At the DFT-PBEsol level, HfVO<sub>4</sub> (space group Cmmm, orthorhombic) (+1.6% uniaxial strain along [100]) shows a V/N of 11.1 Å³/atom.
At the PET-OMAD-S (machine-learned potential) level, Ag<sub>3</sub>Cu<sub>3</sub>Sn<sub>2</sub> (space group Pm, monoclinic) shows a V/N of 16.0 Å³/atom.
According to DFT-PBE, Si<sub>5</sub>Ge<sub>3</sub> (space group P-43m, cubic) has a V/N of 21.7 Å³/atom.
At the vdW-DF-C09 level, Al<sub>2</sub>Hf<sub>2</sub>O<sub>7</sub> (space group C2/m, monoclinic) shows a V/N of 11.9 Å³/atom.
According to MS2, WCoNi<sub>2</sub>Si<sub>8</sub> (space group P2/m, monoclinic) has a V/N of 13.7 Å³/atom.
According to DFT-PBEsol, Na6ZnTl2 (space group C2/m) has a V/N of 28.8 Å³/atom.
According to DFT-r2SCAN, hafnium titanate (HfTiO<sub>4</sub>) (space group Pmmm, orthorhombic) (-3.6% uniaxial strain along [100]) has a V/N of 11.3 Å³/atom.
According to PET-OMAD-S (machine-learned potential), YAl7N8 (space group P4/mmm) (at 4.5 GPa) has a V/N of 9.1 Å³/atom.
According to SevenNet-0 (machine-learned potential), hexagonal yttrium oxysulphide (space group P-3m1, trigonal) has a V/N of 16.8 Å³/atom.
At the MACE-MPA-0 (machine-learned potential) level, Sn<sub>2</sub>Ge<sub>5</sub>Pb (space group P3m1, trigonal) shows a V/N of 28.2 Å³/atom.
According to PBE+U, CoNiMo<sub>2</sub>O<sub>8</sub> (space group C2/m, monoclinic) has a V/N of 12.8 Å³/atom.
At the WC level, antiperovskite Co<sub>3</sub>ZnC shows a V/N of 10.1 Å³/atom.
At the RPBE level, tantalum nitride (TaN) (space group P6<sub>3</sub>/mmc, hexagonal) shows a V/N of 11.1 Å³/atom. Experimentally, TaN (P63/mmc) has a volume of 9.89 Å³/atom (diffraction).
According to DFT-PBE, wurtzite ZnSe (space group P63mc) has a V/N of 23.6 Å³/atom. Experiment gives it a volume of 22.39 Å³/atom (diffraction).
According to DFT-PBE, Pb<sub>2</sub>SnTiO<sub>6</sub> (space group R3m, rhombohedral) (+0.8% uniaxial strain along [0001]) has a V/N of 13.5 Å³/atom.
At the DFT-r2SCAN level, ScAgSe<sub>2</sub> (space group P2<sub>1</sub>2<sub>1</sub>2<sub>1</sub>, orthorhombic) shows a V/N of 22.4 Å³/atom.
At the SevenNet-0 (machine-learned potential) level, CdZnH<sub>2</sub>F<sub>2</sub> (space group Cmmm, orthorhombic) (remark: doubtful: it relaxed to a cell whose proportions differ from the given one's by over 8%) shows a V/N of 12.2 Å³/atom.
At the DFT-PBE level, SnGe<sub>2</sub> (space group P-6m2, hexagonal) (+1% biaxial strain in the (0001) plane) shows a V/N of 28.3 Å³/atom.
According to PET-MAD-S 1.6 (machine-learned potential), Pb3GeSn2 (space group P3m1) has a V/N of 36.4 Å³/atom.
According to MACE-MPA-0 (machine-learned potential), Ag<sub>2</sub>LiScCl<sub>6</sub> (space group Fm-3m, cubic) (at 3 GPa) has a V/N of 21.9 Å³/atom.
According to DFT-PBEsol, Pd2CoNiO4 (space group P2/m) (-4.5% uniaxial strain along [001]) has a V/N of 10.2 Å³/atom.
According to DFT-PBEsol, TaNbP<sub>2</sub>O<sub>10</sub> (space group Pm, monoclinic) has a V/N of 13.4 Å³/atom.
According to DFT-PBEsol, InAl<sub>5</sub>P<sub>2</sub>As<sub>4</sub> (space group Pmm2, orthorhombic) has a V/N of 22.9 Å³/atom.
According to CHGNet 0.3.0 (machine-learned potential), Ca<sub>6</sub>ZrO<sub>8</sub> (space group Fm-3m, cubic) has a V/N of 14.9 Å³/atom.
According to SevenNet-0 (machine-learned potential), MgScYO<sub>4</sub> (space group Aem2, orthorhombic) has a V/N of 12.4 Å³/atom.
According to GFN1-xTB (tight binding), In<sub>3</sub>Ga<sub>2</sub>AlN<sub>6</sub> (space group Cm, monoclinic) (at 4 GPa) has a V/N of 14.2 Å³/atom.
According to DFT (LDA), Al<sub>3</sub>B<sub>3</sub>N<sub>4</sub>P<sub>2</sub> (space group Cm, monoclinic) has a V/N of 11.8 Å³/atom.
According to DFT-PBEsol, HfGe<sub>2</sub>TiO<sub>8</sub> (space group C2/m, monoclinic) (-1% biaxial strain in the (010) plane) has a V/N of 10.4 Å³/atom.
At the DFT-r2SCAN level, Ag<sub>2</sub>LiScF<sub>6</sub> (space group Fm-3m, cubic) (at 6 GPa) shows a V/N of 11.6 Å³/atom.
At the DFT (LDA) level, Au<sub>2</sub>AgSi (space group P-6m2, hexagonal) (at 0.5 GPa) shows a V/N of 18.1 Å³/atom.
According to DFT-PBE, ZrTa<sub>3</sub>C<sub>4</sub> (space group Pmmm, orthorhombic) has a V/N of 11.6 Å³/atom.
According to Tersoff (force field), Si<sub>3</sub>C (space group R3m, rhombohedral) (at 5 GPa) has a V/N of 13.9 Å³/atom.